Simulation summary

crystal, space group, case, theory, mean atomic volume [A^3/atom], lab value
SrCaAsBr, No. 123, -, GGA-PBEsol, 28.4, -
BeZnO₂, No. 156, -, GGA-PBE, 9.5, -
BaSrNb₂O₆, No. 225, -, GGA-PBEsol, 13.3, -
InGaAlN₃, No. 156, under biaxial strain of -1.5% in the (0001) plane, GGA-PBE, 12.6, -
rock-salt BaSe, Fm-3m, -, PET-OMat-S+D3(BJ) (machine-learned potential), 36.1, volume 35.94 Å³/atom (diffraction)
Pd₂Se₃S, No. 4, uniaxially strained by +0.5% along [010], rev-vdW-DF2, 20.8, -
SrLaCuO₄, No. 107, under biaxial strain of -3% in the (001) plane, PET-MAD-S 1.6 (machine-learned potential), 12.7, -
cubic tin dioxide, No. 205, at 4 GPa, GGA-PBE, 11.2, SnO2 (P42/mnm) at ambient pressure: volume 11.92 Å³/atom (diffraction)